Simulation summary

Zr2MnIr4Si3 (P-4m2) | r2SCAN | compression modulus: 215 GPa
Zr2Co3Ga4 (Fmmm) | r2SCAN + SOC | μ_orb of Zr (spins ∥ b): -0.003 μB | orbital moment of Zr for a-axis magnetisation: -0.003 μB
Zr2SnN (R-3m) | r2SCAN | hyperbolic spectral bandwidth Δ(ħω): 0.00 eV | interband ε2 averaged over 800–2500 nm: 39
Ti4Mo2Al3C3 (C2/c) | r2SCAN | distance between the nearest molybdenum and carbon atoms: 2.07 Å | distance between the nearest titanium and carbon atoms: 2.10 Å | distance between the nearest molybdenum and aluminum atoms: 2.80 Å
CaAu3Sn2 (C2/m) | r2SCAN | distance between the nearest gold and tin atoms: 2.69 Å | distance between the nearest calcium and gold atoms: 3.18 Å
RhGe2 (I4/mcm) | r2SCAN | electronic density of states at the Fermi level N(EF): 0.35 per eV per atom
Cs3ZnCl5 (I4/mcm) | r2SCAN+rVV10 | cell volume per atom: 33.1 Å³/atom [measured: volume 34.39 Å³/atom (292 K, diffraction)]
La5Pt3Cu2Al15 (I4mm) | r2SCAN | hyperbolic spectral bandwidth Δ(ħω): 0.00 eV | interband ε2 averaged over 800–2500 nm: 37
YFeRhGe2 (I-4m2) | HSE06 | theoretical band gap: 0.00 eV
KGd2NbO6 (C2/m) | r2SCAN | effective mass of electrons along the crystallographic b axis: 2.2 m_0 | me* (7° from [001]): 12 m_0 | CB effective mass me* at 7° from the a* direction: 20 m_0
CsRbGeO2S (C2/m) | r2SCAN | 4p-projected electron count per Ge site in the occupied bands: 1.4 | Ge 4p-band center vs. VBM (occupied states): -4.61 eV | 2p-projected electron count per O site in the occupied bands: 5.1 | O 2p-band center vs. VBM (occupied states): -2.28 eV | 3p-projected electron count per S site in the occupied bands: 5.0 | S 3p-band center vs. VBM (occupied states): -0.95 eV
MgFePd6 (P4/mmm) | r2SCAN | compression modulus: 161 GPa
BiCuSnTe3 (P21/m) | r2SCAN+rVV10 | DOS at the Fermi level (SOC included): 0.27 per eV per atom
MgCuAl (Fmmm) | r2SCAN | 3d-projected electron count per Cu site in the occupied bands: 9.8 | Cu 3d-band center vs. EF (occupied states): -3.95 eV | 3p-projected electron count per Al site in the occupied bands: 2.9 | Al 3p-band center vs. EF (occupied states): -3.49 eV
Ac3Mg2VO9 (P-3m1) | r2SCAN | ab-plane hole mass: 1.4 m_0 | hole eff. mass (c direction): 8.3 m_0
RuRhPt2 (Cm) | r2SCAN | R at λ = 450 nm: 76 % | R at λ = 550 nm: 79 % | R at λ = 633 nm: 81 % | R at λ = 650 nm: 81 %
NbIn2 (P4/mmm) | r2SCAN | electronic density of states at the Fermi level N(EF): 0.33 per eV per atom
Mg4Ag (I4/mmm) | r2SCAN | distance between the nearest magnesium and silver atoms: 2.85 Å | minimum Mg–Mg interatomic distance: 3.09 Å
Tm2H4Se (R-3m) | r2SCAN shifted to the HSE06 gap | zero-frequency electronic refractive index: 2.65 | high-frequency dielectric constant: 7.02 | refractive index at a wavelength of 589 nm: 3.01 | zero-frequency electronic birefringence Δn(0): 0.116 | birefringence at 589 nm: 0.396 | direct-transition absorption onset at α = 1 × 10⁴ cm⁻¹: 2.22 eV
YCr(BO3)2 (R-3) | r2SCAN+U | Weiss temperature: 11 K
ordered BaTe0.5Se0.25S0.25 (P2/m) | r2SCAN+rVV10 | band gap pressure coefficient: -53.5 meV/GPa | theoretical band gap volume deformation potential: 1.99 eV | theoretical slope of the minimum direct gap vs. ln(V/V0): 2.00 eV | bulk modulus under hydrostatic loading: 37.3 GPa
ZnCr2Se4 (Fd-3m) | r2SCAN | Curie temp.: 86 K | mean-field estimate of the ordering temperature: 193 K | Weiss temperature: 193 K | energy width of the spin-wave spectrum: 56 meV [measured: Curie-Weiss temperature 115 K]
Mo2CrSi6 (C222) | r2SCAN | hull distance: 49 meV per atom | cohesive energy: 5.11 eV atom⁻¹ | density: 5.95 g/cm^3
PbCl2-type tin(II) chloride | r2SCAN+rVV10 | compression modulus: 21 GPa [measured: bulk modulus 31 GPa (powder, high-pressure XRD equation of state)]